Benchmark for garnet-type Mn3Fe2Ge3O12

### Volume
| source | value | notes |
|---|---|---|
| r²SCAN+U | 11.08 Å³/atom | calculated |
| lab | 11.04 Å³/atom | diffraction |